Computed values

According to WC, alpha-Ca has a D(E) averaged from about 0.4 eV below to about 0.4 eV above EF of 1.163 states/eV per atom.

According to DFT-PBE, bcc In has a D(E) averaged from about 0.4 eV below to about 0.4 eV above EF of 0.479 states/eV per atom.

At the DFT-r2SCAN level, Y2HfB6 in R-3m, #166 shows a D(E) averaged from about 0.4 eV below to about 0.4 eV above EF of 0.245 states/eV per atom.

According to DFT-PBEsol, D03 TaW3 has a D(E) averaged from about 0.4 eV below to about 0.4 eV above EF of 0.403 states/eV per atom, a modulus of rigidity (Hill average) of 131.9 GPa, a polycrystalline Young's modulus (Hill) of 344.8 GPa, a maximum phonon frequency at Γ (simulation cell) of 204.9 cm^-1, a ΔH_mix from the Im-3m end members W and Ta of -90.86 meV/atom and an isotropic Poisson ratio (VRH) of 0.307.

According to r2SCAN+rVV10, LaRu3B2 in P6/mmm, #191 has a D(E) averaged from about 0.4 eV below to about 0.4 eV above EF of 0.692 states/eV per atom.

At the DFT-PBE level, RuRhAl2 in P4/mmm, #123 (1:1 superlattice) (remark: doubtful) shows a D(E) averaged from about 0.4 eV below to about 0.4 eV above EF of 0.418 states/eV per atom.

At the DFT-PBEsol level, 9R Li shows a D(E) averaged from about 0.4 eV below to about 0.4 eV above EF of 0.471 states/eV per atom, an unscreened plasma energy averaged over polarisation directions of 6.509 eV, an intraband plasma frequency ωp (E ∥ ab) of 6.420 eV, a c-axis unscreened plasma energy of 6.684 eV, a ρ0λ averaged over transport directions of 9.599 10⁻¹⁶ Ω m² and a resistivity–mean free path product in the basal plane of 9.734 10⁻¹⁶ Ω m². In experiments on Li (Im-3m), the plasma energy is 6.4 eV (by fitting optical data) and the plasma energy is 6.4 eV (Drude fit to optical data).

At the DFT-PBEsol level, face-centered cubic Al shows a D(E) averaged from about 0.4 eV below to about 0.4 eV above EF of 0.408 states/eV per atom, an elastic stiffness coefficient c11 of 112.9 GPa, an elastic stiffness coefficient c12 of 65.89 GPa and an elastic stiffness coefficient c44 of 34.82 GPa. In the lab, it shows a C11 of 106.8 GPa (single crystal, 300 K), a C12 of 62 GPa (fcc, single crystal, 298 K) and a C44 of 28 GPa (fcc, single crystal, 298 K).

At the DFT-PBE level, fcc Ba shows a D(E) averaged from about 0.4 eV below to about 0.4 eV above EF of 1.754 states/eV per atom and a structural energy difference ΔE relative to the bcc phase of 16.26 meV/atom.

At the DFT-PBEsol level, rock-salt YS in Fm-3m, #225 shows a D(E) averaged from about 0.4 eV below to about 0.4 eV above EF of 0.415 states/eV per atom, a modulus of rigidity (Hill average) of 47.32 GPa, a polycrystalline Young's modulus (Hill) of 123.3 GPa, an elastic stiffness coefficient c11 of 265.0 GPa, an elastic stiffness coefficient c12 of 23.95 GPa and an elastic stiffness coefficient c44 of 22.29 GPa. Experiment gives it a shear modulus of 48.88 GPa (NaCl type, polycrystal), a Young's modulus of 125.5 GPa (single crystal, isotropic average of ultrasonic single-crystal elastic constants), a C11 of 250 GPa, a C12 of 20 GPa and a C44 of 30 GPa.

At the DFT-PBE level, Ba3Li in Fm-3m shows a D(E) averaged from about 0.4 eV below to about 0.4 eV above EF of 1.547 states/eV per atom.

According to DFT-PBEsol, Mg4Ag4Sb3As in P-43m, #215 has a D(E) averaged from about 0.4 eV below to about 0.4 eV above EF of 0.153 states/eV per atom, a modulus of rigidity (Hill average) of 17.64 GPa, a polycrystalline Young's modulus (Hill) of 48.77 GPa, a maximum phonon frequency at Γ (simulation cell) of 213.5 cm^-1, an energy relative to the composition-weighted average of MgAgSb and MgAgAs in their F-43m forms of 8.379 meV/atom and an isotropic Poisson ratio (VRH) of 0.382.

According to DFT-PBEsol, MgPb3S4 in Pm-3m, #221 has a D(E) averaged from about 0.4 eV below to about 0.4 eV above EF of 0.031 states/eV per atom, a modulus of rigidity (Hill average) of 34.48 GPa, a polycrystalline Young's modulus (Hill) of 87.30 GPa, a maximum phonon frequency at Γ (simulation cell) of 158.1 cm^-1, an isotropic Poisson ratio (VRH) of 0.266 and a longitudinal wave speed cL in a polycrystal of 4.027 km s⁻¹.

According to DFT-PBEsol, LuTi3N4 in Pm-3m, #221 has a D(E) averaged from about 0.4 eV below to about 0.4 eV above EF of 0.381 states/eV per atom, a modulus of rigidity (Hill average) of 184.2 GPa, a polycrystalline Young's modulus (Hill) of 447.4 GPa, a maximum phonon frequency at Γ (simulation cell) of 680.6 cm^-1, an energy relative to the composition-weighted average of LuN and TiN in their Fm-3m forms of 130.8 meV/atom and an isotropic Poisson ratio (VRH) of 0.214.

According to DFT-PBEsol, TaAu3 in Fm-3m has a D(E) averaged from about 0.4 eV below to about 0.4 eV above EF of 0.391 states/eV per atom and a maximum phonon frequency at Γ (simulation cell) of 140.8 cm^-1.

At the DFT-PBEsol level, body-centered cubic Mo shows a D(E) averaged from about 0.4 eV below to about 0.4 eV above EF of 0.647 states/eV per atom, an unscreened plasma energy averaged over polarisation directions of 8.844 eV and a ρ0λ averaged over transport directions of 5.858 10⁻¹⁶ Ω m². Experiment gives it a plasma energy of 5.78 eV (from infrared Drude fit, optical). Experiment gives Mo (Im-3m) a product of resistivity and mean free path of 7.7 10⁻¹⁶ Ω m² (film, 295 K, by Fuchs' model, Fuchs-Sondheimer fit of resistivity against thickness).

According to DFT-PBE, fcc Ir in Fm-3m has a D(E) averaged from about 0.4 eV below to about 0.4 eV above EF of 0.988 states/eV per atom.

At the optB88-vdW level, K3Ba in Fm-3m, #225 shows a D(E) averaged from about 0.4 eV below to about 0.4 eV above EF of 1.151 states/eV per atom and a ΔH_mix from the Im-3m end members K and Ba of 101.4 meV/atom.

At the DFT-PBEsol level, W in Im-3m shows a D(E) averaged from about 0.4 eV below to about 0.4 eV above EF of 0.470 states/eV per atom, a modulus of rigidity (Hill average) of 157.1 GPa, a polycrystalline Young's modulus (Hill) of 406.1 GPa, an elastic stiffness coefficient c11 of 547.8 GPa, an elastic stiffness coefficient c12 of 215.8 GPa and an elastic stiffness coefficient c44 of 151.4 GPa. Measurements on W (Im-3m) find a shear modulus of 160 GPa (bcc, polycrystal), a Young's modulus of 400 GPa (bcc), a C11 of 501 GPa (bcc, single crystal, 298 K), a C12 of 204.53 GPa (bcc, single crystal, 300 K) and a C44 of 160.8 GPa (bcc, 298 K).

At the RPBE level, Sn2SiO4 in Fd-3m, #227 (remark: doubtful) shows a D(E) averaged from about 0.4 eV below to about 0.4 eV above EF of 0.173 states/eV per atom.

According to revTPSS, pyrite CuS2 has a D(E) averaged from about 0.4 eV below to about 0.4 eV above EF of 0.500 states/eV per atom.

At the rSCAN level, ordered Ta0.5Nb0.5N in P-6m2, #187 (1:1 superlattice) shows a D(E) averaged from about 0.4 eV below to about 0.4 eV above EF of 0.073 states/eV per atom.

According to DFT-r2SCAN, face-centered cubic Cd (remark: doubtful) has a D(E) averaged from about 0.4 eV below to about 0.4 eV above EF of 0.360 states/eV per atom.

According to DFT-PBE, ScTiN2 in P4/mmm, #123 (1:1 superlattice) has a D(E) averaged from about 0.4 eV below to about 0.4 eV above EF of 0.296 states/eV per atom.